Simulation summary

## chalcopyrite AgInTe2, 1 GPa
HSE06 results
computed electronic band gap: 1.0 eV
expt.: AgInTe2 (I-42d) at ambient pressure: band gap = 0.95 eV (photoconductivity)

## Zr5AlC2 [P-6m2, #187]
vdW-DF2 results
computed electronic band gap: 0.0 eV